Compound; Space group; Case; Functional; Remark; Result; measured
half-Heusler yttrium platinum antimonide; -; -; r2SCANh; -; theoretical band gap 0.9 eV; band gap 0.16 eV (high-temperature resistivity)
HfO2: monoclinic HfO2 with 3 O added, in charge state −2, structure 2a8e43; -; -; our DFT code (PBEsol); -; energy from the start -0.66 eV; -
BiNdOS2; P4/nmm; -; r²SCAN; -; energy of formation -1.9 eV per atom; -
IInO6Zn; P4_2nm; -; HSE06 with spin-orbit coupling; -; theoretical band gap 2.5 eV; -
LiRhBi; F-43m; -; r2SCAN+rVV10; -; energy of formation -0.2 eV per atom; -
BeCaSi(10-12) surface; P6_3/mmc; -; r²SCAN; -; surface energy 1.2 J/m²; -
NdNiSb; P6_3/mmc; -; r²SCAN; -; "density 7.91 g/cm³; energy above competing phases 45 meV/atom; states at Fermi level 0.45 per eV per atom"; -
SnOBr2; C2/m; -; r²SCAN; -; electronic permittivity by r2SCAN 4.27; -
CO3Ru; R-3c; -; HSE; -; theoretical least direct gap 3.02 eV; -
Ir on 2-plane ZnS on Si(110); -; -; our DFT code (PBE); -; "electron barrier 0.916 eV; log10 of the density of mid-gap states 13.34 per eV and cm²; work of separation 0.767 J/m²"; -
beryllium-doped c-BN with a doping level of 10^19.1 cm⁻³, grown in 10^−1 bar of hydrogen at 1700 °C (anion share 1) and post-annealed at 700 °C; -; -; our DFT code (r2SCAN); hydrogen from H2 or its compound with the anion, whichever gives it the lower chemical potential; "log10 of the holes per cm³ 18.45; acceptor level 0.174 eV; log10 of the solubility per cm³ 19.79; supersaturation -0.548 eV"; -
cubic perovskite cesium magnesium fluoride; -; -; r²SCAN; -; energy of formation -3.5 eV per atom; -
rubidium tin bromide (RbSnBr3); Cmc2_1; -; HSE; -; theoretical least direct gap 2.81 eV; -
Sr defect in Ga18In18N36 (layer thickness 10 nm); -; -; VASP (PBE+U); -; "level above the valence edge 0.7751 eV; barrier to electron capture 0.103 eV; log10 of the SRH lifetime -8.89 s; internal quantum efficiency at 1000 A/cm² 7.46 %"; -
LiNbCl6; R-3; (11-26) surface; band alignment in G0W0 (on r2SCAN's bands); -; "ionisation energy by G0W0 9.27 eV; electron affinity by G0W0 at the most stable face 5.34 eV"; -
BaRh2B2; Fddd; -; GGA-PBEsol; -; "density 7.78 g/cm³; states at Fermi level 0.25 per eV per atom"; -
CuGaSe2 with Be impurities at 10^16 cm⁻³, obtained under growth conditions of T = 880 °C, anion share 0.62 and Cu share 1; -; -; our DFT code (r2SCAN); -; "acceptor level 0.0408 eV; supersaturation -1.23 eV"; -
BiMoO6Tl; Cm; -; r2SCAN+U; -; volume 15 Å³ per atom; -
Li2SiS3; Cmc21; interstitial H; r2SCAN+rVV10, against HSE06's band edges; -; "interstitial hydrogen's donor level below the conduction-band bottom 1.92 eV; defect's acceptor level, above the valence-band top 2.20 eV; defect's deepest level, from the nearer band edge 1.92 eV"; -
rhombohedral yttrium oxychloride; -; -; r2SCAN+D4; -; energy of formation -3.5 eV per atom; YOCl (P4/nmm): formation enthalpy -1005 kJ/mol (powder, 298 K, solution calorimetry in 4 N HCl)
AlBe3Ga7I16; P1; gap: HSE06, wavelength: 589, thickness: 500; r2SCAN+rVV10 with independent particles and HSE06's gap, where absorption reaches 1 per μm; -; photon energy at which absorption reaches 1 per μm 3.07 eV; -
O2RbY; R-3m; -; r²SCAN; -; "binding energy of a hydrogen-like donor 74.68 meV; orbital radius of a hydrogen-like donor 7.1 Å; static permittivity that screens a point charge 13.8"; -
Cl2I2Rb2Sn; I4/mmm; -; r2SCAN+rVV10; -; "density 3.72 g/cm³; energy above competing phases 32 meV/atom; cohesive energy 3.05 eV/atom"; -
CN/Ge1Si1Ge1Si1Ge1/F under 3% compressive strain at an electron density of 8.3×10¹² cm⁻²; -; -; Quantum ESPRESSO (PBE, charged gate); -; "Stark shift of the gap -116 meV; gate voltage -2.83 V; capacitance-equivalent thickness 1.82 nm"; -